Calculations on ordered W$_{0.5}$Mo$_{0.5}$S$_{2}$ (Cm, No. 8) with r2SCAN+D3(BJ) yield a volume of 17.9 Å³/atom. Calculations on ordered In$_{0.75}$Ga$_{0.25}$P$_{0.25}$Sb$_{0.75}$ (Amm2, No. 38) with vdW-DF-cx yield a volume of 31.7 Å³/atom. With GGA-PBE, we obtain for ordered CdSe$_{0.5}$Te$_{0.5}$ (P3m1, No. 156) a volume of 32.7 Å³/atom. With MACE-MPA-0 (machine-learned potential), we obtain for ordered Ga$_{0.5}$Sc$_{0.5}$N (R3m, No. 160) a volume of 13.2 Å³/atom. Calculations on ordered ZnTe$_{0.5}$S$_{0.5}$ (P-4m2, No. 115) with r²SCAN yield a volume of 23.8 Å³/atom. Calculations on diamond cubic Si (Fd-3m) with r²SCAN yield a volume of 20.2 Å³/atom. As measured, it has a volume of 20.02 Å³/atom (298 K, diffraction). Calculations on zinc blende tin monocarbide with GGA-PBE yield a volume of 16.4 Å³/atom. Calculations on IrRhAl$_{2}$ (P4/mmm, No. 123) with GGA-PBEsol yield a volume of 13.2 Å³/atom. With PBE+D3(BJ), we obtain for In$_{2}$PBr (Pmn2$_{1}$, No. 31) a volume of 29.2 Å³/atom. Calculations on GeS (R3m) with rev-vdW-DF2 yield a volume of 20.4 Å³/atom. In the lab, GeS (Pnma) shows a volume of 20.48 Å³/atom (diffraction). Calculations on orthorhombic calcium dichloride (Pnnm, No. 58) with optB88-vdW yield a volume of 27.7 Å³/atom. As measured, it has a volume of 28.09 Å³/atom (diffraction). Calculations on ordered Ga$_{0.5}$Al$_{0.5}$As (Cm, No. 8) with r²SCAN yield a volume of 22.8 Å³/atom. Calculations on CrB-type scandium monosilicide (Cmcm, No. 63) with GGA-PBEsol yield a volume of 17.6 Å³/atom. With GGA-PBEsol, we obtain for BaPbSO$_{6}$ (F-43m, No. 216) a volume of 15.5 Å³/atom. Calculations on ordered Ba$_{0.5}$Sr$_{0.5}$HfO$_{3}$ (P4/mmm, No. 123) with r²SCAN yield a volume of 14.3 Å³/atom. Calculations on Cs$_{2}$PtClF$_{5}$ (I4mm, No. 107) with GGA-PBEsol yield a volume of 21.9 Å³/atom. With GGA-PBEsol, we obtain for K2ZnS2O6 (R-3m) a volume of 13.5 Å³/atom. With GGA-PBE, we obtain for Zr3TiO8 (C222) a volume of 13.8 Å³/atom. Calculations on PdCo2IrSi8 (P2/m) with MACE-MPA-0 (machine-learned potential) yield a volume of 14.3 Å³/atom. With GGA-PBEsol, we obtain for RuNi (R-3m, No. 166) a volume of 12.0 Å³/atom. With MACE-MPA-0 (machine-learned potential), we obtain for cubic GeTe (Fm-3m) a volume of 27.1 Å³/atom. When it is measured, the volume is 27.16 Å³/atom (diffraction). With GGA-PBEsol, we obtain for Ge$_{2}$N$_{2}$O (Cmc2$_{1}$, No. 36) a volume of 14.0 Å³/atom. Experiment gives it a volume of 13.68 Å³/atom (diffraction). Calculations on Na$_{2}$Zn$_{3}$Te$_{4}$ (P-43m, No. 215) with rSCAN yield a volume of 30.0 Å³/atom. With PBE+D3(BJ), we obtain for ordered As$_{2}$SSeBr$_{1.5}$Cl$_{0.5}$ (Pm, No. 6) a volume of 24.1 Å³/atom. Calculations on InGa3AlP4As (Cm) with GGA-PBEsol yield a volume of 21.6 Å³/atom. Calculations on BaPbTiSnO$_{6}$ (F-43m, No. 216) with MACE-MPA-0 (machine-learned potential) yield a volume of 13.5 Å³/atom. With GGA-PBEsol, we obtain for LiBiSeTe (Pmn2$_{1}$, No. 31) a volume of 26.8 Å³/atom. Calculations on ordered Cd$_{0.8}$Hg$_{0.2}$Te$_{0.2}$Se$_{0.8}$ (Cm, No. 8) with PET-OMat-S+D3(BJ) (machine-learned potential) yield a volume of 30.0 Å³/atom. With GGA-PBEsol, we obtain for FeTi$_{2}$S$_{4}$ (C2/m, No. 12) a volume of 14.7 Å³/atom. Calculations on Si$_{4}$Ge$_{3}$C (P-43m, No. 215) with GFN1-xTB (tight binding) yield a volume of 19.5 Å³/atom. With DFT-LDA, we obtain for ordered SrZr$_{0.5}$Ti$_{0.5}$O$_{3}$ (I4/m, No. 87) a volume of 12.4 Å³/atom. With EAM (force field), we obtain for FeCo$_{2}$ (I4/mmm, No. 139) a volume of 11.3 Å³/atom.